Computed values

- Zr3KO2N2 [R3m, no. 160]: r2SCAN meta-GGA volume 13 Å³/atom
- Ta11BiY4O36 [P-1, no. 2]: r2SCANh volume 12 Å³/atom
- Ni2GeSi3 [R3m]: r2SCAN meta-GGA volume 14 Å³/atom
- Mn9Pt2B8 [Pbam]: r2SCAN meta-GGA volume 10 Å³/atom
- V7S13 [P1, no. 1]: r2SCAN meta-GGA volume 18 Å³/atom
- anatase (titanium dioxide): r2SCAN meta-GGA volume 11 Å³/atom [experimental value: volume = 11.36 Å³/atom (diffraction)]
- GeTeO4 [P21/m, no. 11]: r2SCAN+D4 volume 14 Å³/atom
- BaTe2O6 [Cmcm, no. 63]: r2SCAN meta-GGA volume 15 Å³/atom